Task: estimate the r²SCAN result for tetragonal Pt7SnSi2(112) (space group I4/mmm, tetragonal).
Answer: vacuum work function 4.89 eV

Q: What does r2SCAN+rVV10 give for triclinic Ag2HgSnTe2S2 (space group P1, triclinic)?
A: The enthalpy of formation is -0.21 eV atom⁻¹.

Q: What does r²SCAN give for monoclinic Ta3Nb2Ge4(10-1) (space group P2_1/c, monoclinic)?
A: The vacuum work function is 4.13 eV.

Task: estimate the GGA-PBEsol result for the (011) surface of Hf4AlN2 (space group Cmcm).
Answer: surface energy 2.13 J/m2

Q: What does r²SCAN give for MnSiB (space group P21/m)?
A: The lowest E_f (antisite pair) is 1.67 eV.

Q: What does r²SCAN give for the neutral point defect V_O in monoclinic potassium tetratitanate (K2Ti4O9) (space group C2/m, monoclinic) (O-rich conditions)?
A: The energy of formation is 5.71 eV.

Q: What does r2SCAN+rVV10 give for rhombohedral CdInSbTe (space group R3m, rhombohedral)?
A: The lowest E_f (antisite pair) is 0.44 eV.

Task: estimate the r²SCAN result for the point defect Cl_i in rhombohedral Ti3NbC2 (space group R-3m, rhombohedral).
Answer: binding energy for single-Cl insertion 1.51 eV, ΔV on adding one Cl atom 13.5 Å³ and ΔM_tot of the cell on adding one Cl atom 0.00 μ_B

Q: What does r²SCAN give for monoclinic KLaSiSe4(001) (space group P2_1, monoclinic)?
A: The surface energy is 0.15 J/m2.

Q: What does SCAN give for orthorhombic Ba2MnTe3 (space group Pnma, orthorhombic)?
A: The magnetic moment per atom is 0.00 μ_B/atom.

Q: What does r²SCAN give for orthorhombic HfZrIr(311) (space group Fmmm, orthorhombic)?
A: The surface energy is 1.98 J/m2.

Q: What does HSE give for triclinic AgBi4Cu3W8O32 (space group P-1, triclinic)?
A: The magnetic moment per atom is 0.00 μ_B/atom.

Task: estimate the an optimally tuned hybrid with spin-orbit coupling result for Ti3SnO8 (space group P2).
Answer: calculated VBM–CBM gap 4.24 eV

Task: estimate the the study of doping limits (r2SCAN, against HSE06's band edges) result for cubic HgIn2O4 (space group Fd-3m, cubic).
Answer: n-type Fermi-level pinning position below the conduction band edge -1.51 eV and p-type pinning level E_pin − E_VBM 1.93 eV

Q: What does r²SCAN give for Sr4CdO5 (space group I4/m)?
A: The bulk modulus K is 98 GPa.

Task: estimate the r2SCAN+rVV10 result for tetragonal Tl3TaSe2S2 (space group P-42_1m, tetragonal).
Answer: magnetic moment per atom 0.00 μ_B/atom

Task: estimate the r²SCAN result for monoclinic CoV2Se4 (space group C2/m, monoclinic).
Answer: crystal density 5.99 g cm⁻³, energy relative to the most stable decomposition products 19 meV per atom and cohesive energy per atom 4.25 eV atom⁻¹

Q: What does HSE06+D3 give for rhombohedral SnGe4Te4Se (space group R3m, rhombohedral)?
A: The calculated lowest direct bandgap is 0.77 eV, the calculated SOC-corrected band gap is 0.57 eV, the crystal density is 6.32 g cm⁻³ and the energy relative to the most stable decomposition products is 13 meV per atom.

Task: estimate the r²SCAN result for Heusler MgNi2Sn(221) (spin-restricted).
Answer: vacuum work function 4.00 eV

Q: What does r2SCANh give for Mg18Hg17SnS36 (space group C2)?
A: The average volume per atom is 24.3 Å³ per atom.

Q: What does r2SCAN, with a whole hole give for Ca3VN3 (space group Cmcm) (element: N, hole: whole)?
A: The position of the first maximum in the first derivative of the full-core-hole N K-edge XAS spectrum is 396.4 eV, the position of the lowest-energy peak in the nitrogen K-edge X-ray absorption spectrum calculated with a full 1s core hole is 397.2 eV, the absorption cross-section at the first N K-edge peak with a full core hole is 0.993 Mb and the N K-edge XANES main peak position with a full core hole is 400.0 eV.

Q: What does an optimally tuned hybrid (PBE-based, with a spin-orbit correction) give for wurtz-kesterite CZSiS?
A: The calculated direct–fundamental bandgap difference (optimally tuned hybrid functional) is 0.00 eV.

Task: estimate the r²SCAN result for rhombohedral Lu2CoRu3(01-12) (space group R-3m, rhombohedral).
Answer: vacuum work function 3.68 eV

Q: What does r²SCAN give for the neutral point defect V_Zn in orthorhombic YPdZn (space group Pnma, orthorhombic) (Zn-rich conditions)?
A: The energy of formation is 1.56 eV.

Q: What does r²SCAN give for orthorhombic LiVN2 (space group Pna2_1, orthorhombic)?
A: The crystal density is 3.19 g cm⁻³, the energy relative to the most stable decomposition products is -1 meV per atom and the cohesive energy per atom is 4.97 eV atom⁻¹.

Task: estimate the the study of a defect (r2SCAN, against HSE06's band edges) result for the point defect Mn_i in rutile stannic oxide.
Answer: formation energy of the interstitial with the Fermi level at midgap, referenced to the pure element -1.91 eV

Q: What does HSE give for orthorhombic Ba5Ga6O14 (space group Cmc2_1, orthorhombic)?
A: The average volume per atom is 16.3 Å³ per atom.

Q: What does r²SCAN give for the dilute limit of Sn doping in tetragonal dihafnium nitride (Hf2N) (space group P4_2/mnm, tetragonal)?
A: The E_sol(Sn) is 3.37 eV, the Sn dissolution enthalpy under solute-saturated conditions is 4.32 eV and the lattice volume change per dissolved tin atom is 2.8 Å³.

Experimentally, Sr2ZnMoO6 (I4/m) has a band gap of 2.7 eV (powder, diffuse reflectance).
Task: estimate the r2SCAN+rVV10 result for double perovskite Sr2ZnMoO6 (space group I4/m, tetragonal).
Answer: calculated VBM–CBM gap 2.49 eV

Q: What does r2SCAN+U give for triclinic Li6Mn15O32 (space group P-1, triclinic)?
A: The crystal density is 4.22 g cm⁻³, the energy relative to the most stable decomposition products is 60 meV per atom and the Fermi-level density of states is 0.10 per eV per atom.

Task: estimate the r²SCAN result for triclinic Mg2MnWO6 (space group P-1, triclinic).
Answer: crystal density 5.69 g cm⁻³, energy relative to the most stable decomposition products 35 meV per atom and cohesive energy per atom 5.70 eV atom⁻¹

Task: estimate the r2SCAN+rVV10, against HSE06's band edges result for the point defect As_Se in rhombohedral CsYSe2 (space group R-3m, rhombohedral).
Answer: ionisation energy of the defect's deepest level with respect to the closer band edge 1.00 eV, donor level below the CBM 2.11 eV and acceptor ionization energy ΔEA from the valence band edge 1.00 eV